DFT results

| formula | space group | case | functional | remark | computed electronic band gap [eV] | experiment |
|---|---|---|---|---|---|---|
| rhombohedral Na2SnTeO6 | R3, no. 146 | +2% uniaxial strain parallel to [0001] | MGGAC | - | 3.8 | - |
| CdRhNiIn | F-43m | - | rSCAN | - | 0.0 | - |
| tetragonal AlNbO4 | I4_1md, no. 109 | - | B3PW91 | - | 3.9 | - |
| Zr3Pt2 | P-3m1 | - | DFT (LDA) | - | 0.0 | - |
| trigonal ZnTaF6 | P312, no. 149 | - | DFT (r2SCAN) | doubtful: a missing or small moment may come from starting with too little spin, or none | 0.0 | - |
| Zn3Si2GeP6 | C2 | - | r²SCAN+SOC | - | 0.9 | - |
| wolframite-type GaTaO4 | P2/c | - | OFR2 | - | 3.6 | band gap 4.61 eV (powder, diffuse reflectance) |
| tetragonal Ca5Ga | P4/mmm, no. 123 | - | HISS | - | 0.0 | - |
| tetragonal ZrAlSe | P4/nmm, no. 129 | - | WC | - | 0.0 | - |
| tetragonal CaNi2SiAs | I4mm, no. 107 | - | WC | - | 0.0 | - |
| cooperite (PtS) | - | (100) biaxial strain, ε = -4.5% | M11 | - | 6.0 | PtS (tetragonal, B17, P42/mmc): band gap 0.64 eV (polycrystal, thermal gap, p-type) |
| monoclinic Sc3In2N5 | C2/m, no. 12 | - | GW (G0W0@r²SCAN) | - | 2.5 | - |